First-principles data

At the rev-vdW-DF2 level, lead dibromide [Cmce] (+0.5% (001) biaxial strain) shows a lattice constant a of 4.483 Å, a lattice constant b of 7.579 Å, a lattice constant c of 12.92 Å, a density of 5.553 g/cm³, a mean distance to the nearest neighbour of 3.054 Å and a shortest distance from Pb to its first shell of neighbours of 3.054 Å. When unstrained PbBr2 (Pnma) is measured, the density is 6.66 g/cm³. According to DFT-PBEsol, In<sub>2</sub>Ga<sub>3</sub>AlAs<sub>6</sub> (indium gallium aluminum arsenide) [Cm] has a lattice constant a of 15.24 Å, a lattice constant b of 4.091 Å, a lattice constant c of 9.785 Å, a density of 5.182 g/cm³, a mean distance to the nearest neighbour of 2.479 Å and a β of the conventional cell of 105.9 °. According to DFT-PBE, YAgOS [I-4m2] has a lattice constant a of 5.222 Å, a lattice constant c of 10.76 Å, a density of 5.540 g/cm³ and a mean distance to the nearest neighbour of 2.490 Å. At the DFT-PBEsol level, aluminium tantalate [C2/m] (-1% (001) biaxial strain) shows a lattice constant a of 12.04 Å, a lattice constant b of 3.747 Å, a lattice constant c of 6.493 Å, a density of 6.466 g/cm³, a mean distance to the nearest neighbour of 1.858 Å and a shortest distance from Ta to its first shell of neighbours of 1.814 Å. As measured, AlTaO4 (C2/m) has a = 12.135, b = 3.776, c = 6.449 Å (database entry for the structure in Z. Anorg. Allg. Chem. 596, on the paper's own axes). As measured, unstrained AlTaO4 (alumotantite, Pbcn) has a density of 7.47 g/cm³. According to DFT-PBE, Dy2Fe14Ga3C2 [C2/m] has a lattice constant a of 9.731 Å, a lattice constant b of 8.537 Å, a lattice constant c of 6.511 Å and a β of the conventional cell of 98.80 °. According to DFT-PBEsol, GaInNAs [R3m] has a lattice constant a of 3.381 Å, a lattice constant c of 18.99 Å, a density of 7.247 g/cm³ and a mean distance to the nearest neighbour of 2.381 Å. At the DFT-PBEsol level, LiBeSb (lithium beryllium antimonide) [P6<sub>3</sub>mc] shows a lattice constant a of 4.139 Å, a lattice constant c of 6.701 Å, a density of 4.601 g/cm³ and a mean distance to the nearest neighbour of 2.538 Å. Experimentally, it has a = 4.154, c = 6.739 Å (diffraction). At the DFT-PBE level, MnFePtNi intermetallic [Pmm2] (-1.5% (001) biaxial strain) shows a lattice constant a of 2.687 Å, a lattice constant b of 3.531 Å, a lattice constant c of 5.477 Å, a density of 11.65 g/cm³, a mean distance to the nearest neighbour of 2.584 Å and a shortest distance from Mn to its first shell of neighbours of 2.595 Å. According to DFT-PBE, ScGeSbTe<sub>4</sub> [Cmme] has a lattice constant a of 8.482 Å, a lattice constant b of 11.85 Å, a lattice constant c of 8.610 Å, a density of 5.753 g/cm³ and a mean distance to the nearest neighbour of 2.974 Å. According to DFT-PBEsol, ordered Hf<sub>0.8</sub>Zr<sub>0.2</sub>N [R-3m] (-1.5% (0001) biaxial strain) has a lattice constant a of 3.136 Å, a lattice constant c of 39.55 Å, a density of 12.94 g/cm³, a mean distance to the nearest neighbour of 2.228 Å, a shortest distance from N to its first shell of neighbours of 2.205 Å and a longest distance from N to its first shell of neighbours of 2.282 Å. At the DFT-PBEsol level, TlRbYb<sub>2</sub>S<sub>2</sub>Se<sub>2</sub> [R3m] (-1.2% (0001) biaxial strain) shows a lattice constant a of 3.992 Å, a lattice constant c of 45.11 Å, a density of 6.866 g/cm³, a mean distance to the nearest neighbour of 2.855 Å, a shortest distance from Tl to its first shell of neighbours of 3.092 Å and a longest distance from Tl to its first shell of neighbours of 3.119 Å. At the DFT-PBEsol level, PtCu intermetallic [P4/mmm] (under an applied pressure of 3 GPa) shows a lattice constant a of 2.720 Å, a lattice constant c of 3.544 Å, a density of 16.38 g/cm³, a mean distance to the nearest neighbour of 2.615 Å, a shortest distance from Pt to its first shell of neighbours of 2.615 Å and a longest distance from Pt to its first shell of neighbours of 2.720 Å. Measurements on PtCu (hongshiite, R-3m) at ambient pressure find a density of 15.63 g/cm³. At the PBE+D3(BJ) level, TiSnS4 [P-3m1] (+1.6% biaxial strain in the (0001) plane) shows a lattice constant a of 3.587 Å, a lattice constant c of 11.20 Å, a density of 3.921 g/cm³, a mean distance to the nearest neighbour of 2.511 Å, a shortest distance from Ti to its first shell of neighbours of 2.463 Å and a longest distance from Ti to its first shell of neighbours of 2.463 Å. According to DFT-PBE, HfMo3N4 [C2/m] (+1.2% uniaxial strain along [100]) has a lattice constant a of 12.61 Å, a lattice constant b of 2.930 Å, a lattice constant c of 5.015 Å, a density of 10.22 g/cm³, a mean distance to the nearest neighbour of 2.195 Å and a shortest distance from Mo to its first shell of neighbours of 2.173 Å. According to DFT-PBEsol, ordered Ge<sub>0.5</sub>Si<sub>0.5</sub>O<sub>2</sub> [F-43m] (remark: doubtful) has a lattice constant a of 7.684 Å and a mean distance from the Ge site to its 4 nearest neighbours of 1.716 Å. According to DFT-PBEsol, Ni3Sn2Bi2 [C2/m] has a lattice constant a of 12.40 Å, a lattice constant b of 4.085 Å, a lattice constant c of 5.452 Å, a density of 10.42 g/cm³, a mean distance to the nearest neighbour of 2.626 Å and a β of the conventional cell of 106.5 °. According to DFT-PBE, monoclinic hafnium dioxide [P2<sub>1</sub>/c] (-2% (001) biaxial strain) has a lattice constant a of 5.061 Å, a lattice constant b of 5.104 Å, a lattice constant c of 5.437 Å, a density of 10.07 g/cm³, a mean distance to the nearest neighbour of 2.059 Å and a shortest distance from O to its first shell of neighbours of 2.023 Å. When HfO2 (P21/c) is measured, a = 5.116, b = 5.172, c = 5.295 Å (on the paper's own axes). When unstrained HfO2 (monoclinic, baddeleyite type, P21/c) is measured, the density is 10.108 g/cm³ (298 K, X-ray density). At the DFT (LDA) level, HfCo<sub>2</sub> intermetallic [Fd-3m] (under an applied pressure of 3 GPa) shows a lattice constant a of 6.670 Å, a density of 13.27 g/cm³, a mean distance to the nearest neighbour of 2.494 Å, a shortest distance from Hf to its first shell of neighbours of 2.765 Å, a longest distance from Hf to its first shell of neighbours of 2.888 Å and a change in volume of -1.232 %. As measured, HfCo2 (C15 Cu2Mg type, Fd-3m) at ambient pressure has a = 6.918 Å. At the DFT-r2SCAN level, Zr3CN2 [C2/m] shows a lattice constant a of 10.37 Å, a lattice constant b of 4.622 Å, a lattice constant c of 6.550 Å, a density of 6.995 g/cm³ and a mean distance to the nearest neighbour of 2.305 Å. At the DFT-PBE level, LaTiSi<sub>2</sub> (lanthanum titanium silicide) [Pmn2<sub>1</sub>] shows a lattice constant a of 3.771 Å, a lattice constant b of 7.764 Å, a lattice constant c of 5.423 Å, a density of 5.082 g/cm³, a mean distance to the nearest neighbour of 2.636 Å and a shortest distance from La to its first shell of neighbours of 2.984 Å. According to DFT-PBEsol, ZrTaWC₃ [P3m1] has a lattice constant a of 3.162 Å, a lattice constant c of 7.750 Å, a density of 12.18 g/cm³ and a mean distance to the nearest neighbour of 2.214 Å. According to PBE+D3(BJ), MoSSe [P-6m2] (under an applied pressure of 1 GPa) has a lattice constant a of 3.199 Å, a lattice constant c of 12.23 Å, a density of 6.339 g/cm³ and a mean distance to the nearest neighbour of 2.460 Å. At the DFT-PBEsol level, GaAgOS [R3m] shows a lattice constant a of 3.259 Å, a lattice constant c of 18.40 Å, a density of 6.641 g/cm³ and a mean distance to the nearest neighbour of 2.302 Å. According to DFT-PBE, HfMoO5 [Pm] has a lattice constant a of 3.964 Å, a lattice constant b of 3.796 Å, a lattice constant c of 6.563 Å, a density of 6.038 g/cm³, a mean distance to the nearest neighbour of 1.889 Å and a β of the conventional cell of 99.31 °. According to DFT-PBE, TaSi<sub>3</sub>C<sub>4</sub> [P3m1] (under uniaxial strain of -0.8% in the [0001] direction) has a lattice constant a of 3.169 Å, a lattice constant c of 10.53 Å, a density of 5.678 g/cm³, a mean distance to the nearest neighbour of 1.924 Å, a shortest distance from Ta to its first shell of neighbours of 2.041 Å and a longest distance from Ta to its first shell of neighbours of 2.163 Å. At the rev-vdW-DF2 level, PdReTe<sub>4</sub> (palladium rhenium telluride) [P-3m1] (under an applied pressure of 1.5 GPa) shows a lattice constant a of 3.925 Å, a lattice constant c of 11.06 Å, a density of 9.039 g/cm³, a mean distance to the nearest neighbour of 2.692 Å, a shortest distance from Te to its first shell of neighbours of 2.679 Å and a longest distance from Te to its first shell of neighbours of 2.705 Å. At the DFT-PBEsol level, PdAuSn<sub>8</sub> intermetallic [C222] shows a lattice constant a of 6.463 Å, a lattice constant b of 11.51 Å, a lattice constant c of 6.499 Å, a density of 8.608 g/cm³, a mean distance to the nearest neighbour of 2.794 Å and a shortest distance from Au to its first shell of neighbours of 2.852 Å. According to DFT-PBEsol, C15 V<sub>2</sub>Ta has a lattice constant a of 7.047 Å, a density of 10.74 g/cm³, a mean distance to the nearest neighbour of 2.635 Å, a shortest distance from Ta to its first shell of neighbours of 2.922 Å and a longest distance from Ta to its first shell of neighbours of 3.051 Å. Experimentally, it has a = 7.16 Å (diffraction). According to PBE+D3(BJ), tetradymite-type Sb<sub>2</sub>SeTe<sub>2</sub> [R-3m] (-1.6% (0001) biaxial strain) has a lattice constant a of 4.125 Å, a lattice constant c of 29.72 Å, a density of 6.571 g/cm³, a mean distance to the nearest neighbour of 2.974 Å, a shortest distance from Te to its first shell of neighbours of 2.971 Å and a longest distance from Te to its first shell of neighbours of 2.971 Å. In the lab, unstrained Sb2SeTe2 (rhombohedral tetradymite, R-3m) shows a = 4.178, c = 29.896 Å (300 K, hexagonal setting, powder XRD). According to PBE+D3(BJ), ZrPtS<sub>4</sub> (zirconium platinum sulfide) [P2/m] (-1.6% (100) biaxial strain) has a lattice constant a of 5.699 Å, a lattice constant b of 3.551 Å, a lattice constant c of 5.732 Å, a density of 5.943 g/cm³, a mean distance to the nearest neighbour of 2.443 Å and a shortest distance from Zr to its first shell of neighbours of 2.536 Å. According to DFT-PBEsol, Ca2Pd2Ge [Fdd2] (+0.5% biaxial strain in the (100) plane) has a lattice constant a of 9.803 Å, a lattice constant b of 15.46 Å, a lattice constant c of 5.574 Å, a density of 5.751 g/cm³, a mean distance to the nearest neighbour of 2.703 Å and a shortest distance from Ge to its first shell of neighbours of 2.484 Å. According to DFT-PBEsol, NbCo<sub>2</sub>Pt intermetallic [P4/mmm] (under uniaxial strain of -2% in the [110] direction) has a lattice constant a of 3.754 Å, a lattice constant c of 3.613 Å, a density of 13.23 g/cm³, a mean distance to the nearest neighbour of 2.605 Å, a shortest distance from Pt to its first shell of neighbours of 2.605 Å and a longest distance from Pt to its first shell of neighbours of 2.685 Å.